Simulation summary

Experimentally, PbTe (Fm-3m) at ambient pressure has a volume of 33.73 Å³/atom (diffraction). We ran BEEF-vdW on PbTe in Pm-3m (at 1.5 GPa) and found that its cell volume per atom is 31.8 A^3/atom.